DFT results

Ti₄CBi₂ (Pmma, orthorhombic) was studied in r²SCAN+rVV10, where its mean atomic volume equals 17.9 Å^3/atom.
Within r²SCAN+U, Li₄Co₃O₇ (Cm, monoclinic) is found to have a mean atomic volume of 7.9 Å^3/atom.
Cs₄Sb₂O₅ (Cm, monoclinic) was studied in r²SCAN+rVV10, where its mean atomic volume equals 26.4 Å^3/atom.
Within DFT-r2SCAN, Ru₃Ga₂Ge₃ (P4̄n2, tetragonal) is found to have a mean atomic volume of 14.8 Å^3/atom.
Within DFT-r2SCAN, CoFeS₂ (I4̄2d, tetragonal) is found to have a mean atomic volume of 18.3 Å^3/atom.
ScZrTi₂N₅ (Cm, monoclinic) was studied in DFT-r2SCAN, where its mean atomic volume equals 12.4 Å^3/atom.
HfFe2Be (I4/mmm) was studied in DFT-r2SCAN, where its mean atomic volume equals 13.0 Å^3/atom.
TlBi₂O₄Cl (P4/mmm, tetragonal) was studied in DFT-HSE06, where its mean atomic volume equals 16.7 Å^3/atom.
Within DFT-PBE, TlF (Fm3̄m, cubic) is found to have a mean atomic volume of 23.0 Å^3/atom. Measurements on TlF (Pma2) find a volume of 20.52 Å³/atom (diffraction).
MoO₃-II was studied in r²SCAN+rVV10, where its mean atomic volume equals 12.3 Å^3/atom. Experimentally, MoO3 (Pnma) has a volume of 12.68 Å³/atom (293 K, diffraction).
Ta₇Ni₁₆Be₆ (Fm3̄m, cubic) was studied in DFT-r2SCAN, where its mean atomic volume equals 11.6 Å^3/atom.
CsPt2In (I-42d) was studied in DFT-r2SCAN, where its mean atomic volume equals 29.7 Å^3/atom.
Within DFT-r2SCAN, RbB₆ (Pm3̄m, cubic) is found to have a mean atomic volume of 11.1 Å^3/atom.
Within DFT-r2SCAN, FeNiSb₂ (Pmma, orthorhombic) is found to have a mean atomic volume of 17.6 Å^3/atom.
Within DFT-PBE, LiLa2RuO6 (P21/c) is found to have a mean atomic volume of 12.6 Å^3/atom. When it is measured, the volume is 12.20 Å³/atom (diffraction).
Within r²SCAN+rVV10, Ca₂AuSb (I4₁/amd, tetragonal) is found to have a mean atomic volume of 30.1 Å^3/atom.